Simulation summary

Measurements on undoped MgCu2SiS4 (orthorhombic, Pmn21) find a band gap of 3.2 eV. According to r2SCAN, W substituting for Mg in MgCu2SiS4 [Pmn21] (1 in 4) has a calculated largest energy gap near the Fermi level of 0.472 eV and a calculated E_LUMO − E_HOMO of 0.472 eV.

At the PBEsol level, monoclinic TlAsSe3 [P21] shows a calculated largest energy gap near the Fermi level of 0.625 eV and a calculated E_LUMO − E_HOMO of 0.625 eV.

According to GAM, a Ga substitutional on Zn (Ga_Zn) (site 2 of 2) in tetragonal ordered Mg0.125Zn0.875O [I-4m2] (1-in-14 replacement) has a calculated largest energy gap near the Fermi level of 1.201 eV and a calculated E_LUMO − E_HOMO of 0.000 eV.

At the HSE06 level, monoclinic Cd3ZnSSe3 [Pm] shows a calculated largest energy gap near the Fermi level of 1.627 eV and a calculated E_LUMO − E_HOMO of 1.627 eV.

At the HSE06 level, monoclinic SrCuTaS4 [P21/m] shows a calculated largest energy gap near the Fermi level of 3.079 eV and a calculated E_LUMO − E_HOMO of 3.079 eV.

According to HSE06, a Br substitutional on Se (Br_Se) (6-fold site) in orthorhombic CsCuZrSe3 [Cmcm] (1-in-18 replacement) has a calculated largest energy gap near the Fermi level of 0.504 eV, a calculated E_LUMO − E_HOMO of 0.503 eV, a net spin magnetic moment per cell of 1 μ_B and a maximum spin magnetic moment on a single atom of 0.375 μ_B.

Experimentally, Mg2SiO4 (forsterite, Pnma) has a band gap of 8.4 eV (single crystal). At the RS-DDH level, orthorhombic magnesium orthosilicate (Mg2SiO4) [Cmc21] shows a calculated largest energy gap near the Fermi level of 8.274 eV and a calculated E_LUMO − E_HOMO of 8.274 eV.

According to HSEsol, a neutral O vacancy (V_O) (site 6 of 6) in monoclinic Sr2H3B5O11 [C2] (42-atom host supercell) has a calculated largest energy gap near the Fermi level of 5.509 eV and a calculated E_LUMO − E_HOMO of 5.509 eV.

At the rVV10 level, a Se substitutional on Cl (Se_Cl) (site 3 of 6) in triclinic ferric chloride (FeCl3) [P1] (1-in-24 replacement) shows a calculated largest energy gap near the Fermi level of 0.322 eV and a calculated E_LUMO − E_HOMO of 0.322 eV.

At the r2SCAN level, a P substitutional on Se (P_Se) (site 2 of 3) in monoclinic ordered In2S1.5Se1.5 [Cm] (1-in-9 replacement) shows a calculated largest energy gap near the Fermi level of 0.564 eV and a calculated E_LUMO − E_HOMO of 0.346 eV.

When ZrO2 (phase not stated) is measured, the band gap is 5.8 eV (gate oxide). According to HSE06, monoclinic zirconium dioxide (ZrO2) [C2/m] has a calculated largest energy gap near the Fermi level of 5.732 eV and a calculated E_LUMO − E_HOMO of 5.732 eV.

At the HSEsol level, a neutral As-on-Sb antisite (site 2 of 5) in Al7As2Sb5 [P1] (42-atom cell) shows a calculated largest energy gap near the Fermi level of 1.013 eV and a calculated E_LUMO − E_HOMO of 1.013 eV.

At the r2SCAN level, monoclinic MgCd5Te6 [P2] shows a calculated largest energy gap near the Fermi level of 1.458 eV and a calculated E_LUMO − E_HOMO of 1.458 eV.

At the HSE06 level, a neutral F vacancy (next to 1 La and 1 Mn) in LaMnF5 [C2/c] (28-atom cell) (remark: not the ground state) shows a calculated largest energy gap near the Fermi level of 2.959 eV, a calculated E_LUMO − E_HOMO of 1.318 eV and a maximum spin magnetic moment on a single atom of 4.436 μ_B.

According to r2SCAN, pyrochlore scandium disilicate [Fd-3m] has a calculated largest energy gap near the Fermi level of 4.323 eV and a calculated E_LUMO − E_HOMO of 4.323 eV.

According to HSE06, a neutral Fe vacancy in Ba3TiFe2O9 [P-3m1] (30-atom cell) (remark: doubtful) has a calculated largest energy gap near the Fermi level of 0.428 eV.

At the BEEF-vdW level, a N substitutional on O (N_O) in orthorhombic LiH2OCl [Pmma] (1-in-8 replacement) shows a calculated largest energy gap near the Fermi level of 3.850 eV and a calculated E_LUMO − E_HOMO of 1.764 eV.

At the r2SCAN0 level, TiSnS4 [P3m1] shows a calculated largest energy gap near the Fermi level of 2.145 eV and a calculated E_LUMO − E_HOMO of 2.145 eV.

According to LDA, a neutral P vacancy (V_P) in hexagonal sodium phosphide [P63/mmc] (24-atom host supercell) has a calculated largest energy gap near the Fermi level of 0.699 eV and a calculated E_LUMO − E_HOMO of 0.000 eV.

Experimentally, undoped ScVO4 (I41/amd) has an optical gap of 3.49 eV (77 K, lowest band of the luminescence excitation spectrum). According to PBEsol+U, a Nb substitutional on Sc (Nb_Sc) in scheelite-type scandium vanadate [I41/a] (1-in-8 replacement) has a calculated largest energy gap near the Fermi level of 1.584 eV and a calculated E_LUMO − E_HOMO of 1.584 eV.

According to HSE06, Li substituting for Cd in NaTlCdTe2 [C2/m] (1 in 6) has a calculated largest energy gap near the Fermi level of 1.634 eV and a calculated E_LUMO − E_HOMO of 0.000 eV.

According to PBEsol, a P substitutional on O (P_O) (6-fold site) in cubic Sr6ZrO8 [Fm-3m] (dopant: P, 6.25%) has a calculated largest energy gap near the Fermi level of 2.520 eV and a calculated E_LUMO − E_HOMO of 0.000 eV.

According to DD-RSH-CAM, rhombohedral AgNCO [R-3] has a calculated largest energy gap near the Fermi level of 6.098 eV and a calculated E_LUMO − E_HOMO of 6.098 eV.

At the LDA level, O2I [P21/c] shows a calculated largest energy gap near the Fermi level of 1.399 eV and a calculated E_LUMO − E_HOMO of 1.399 eV.

At the PBEsol level, a neutral Sc vacancy (V_Sc) in tetragonal ScHfTaO6 [P42nm] (36-atom host supercell) (remark: doubtful: the moment doesn't fit the electron count, so bands are partly filled on this k-mesh) shows a calculated largest energy gap near the Fermi level of 3.433 eV and a calculated E_LUMO − E_HOMO of 0.000 eV.

According to r2SCANh, orthorhombic ordered CaSe0.25Te0.75 [Cmmm] has a calculated largest energy gap near the Fermi level of 2.452 eV and a calculated E_LUMO − E_HOMO of 2.452 eV.

According to HSE06, a Ga substitutional on Zn (Ga_Zn) in zinc metasilicate ilmenite (1-in-8 replacement) has a calculated largest energy gap near the Fermi level of 3.907 eV, a calculated E_LUMO − E_HOMO of 0.894 eV, a net spin magnetic moment per cell of 1 μ_B and a maximum spin magnetic moment on a single atom of 0.243 μ_B.

As measured, undoped ZnO (P63mc) has a band gap of 3.4 eV (0 K). At the HSE06 level, a vanadium substitutional on Zn in rocksalt zinc oxide [Fm-3m] (dopant: V, 3.7%) (remark: doubtful: the cell may not be fully relaxed) shows a calculated largest energy gap near the Fermi level of 2.178 eV and a calculated E_LUMO − E_HOMO of 0.573 eV.

At the r2SCAN+D3(BJ) level, an As substitutional on S (As_S) (6-fold site) in orthorhombic RbKAu2S2 [Amm2] (1-in-8 replacement) shows a calculated largest energy gap near the Fermi level of 1.423 eV and a calculated E_LUMO − E_HOMO of 0.567 eV.

As measured, undoped LaGaO3 (orthorhombic perovskite, Pnma) has a band gap of 4.4 eV. At the PBEsol level, a Mo substitutional on Ga (Mo_Ga) in rhombohedral lanthanum gallate [R-3c] (1-in-8 replacement) shows a calculated largest energy gap near the Fermi level of 2.405 eV and a calculated E_LUMO − E_HOMO of 0.961 eV.

At the r2SCAN level, an As substitutional on Li (As_Li) in hexagonal lithium niobite (LiNbO2) [P63/mmc] (1-in-8 replacement) shows a calculated largest energy gap near the Fermi level of 0.944 eV and a calculated E_LUMO − E_HOMO of 0.944 eV.

According to HSE06, a neutral Cd-on-Zn antisite defect (Cd_Zn) (site 2 of 2) in monoclinic CdHgZn2S4 [Pm] (32-atom host supercell) has a calculated largest energy gap near the Fermi level of 1.828 eV and a calculated E_LUMO − E_HOMO of 1.828 eV.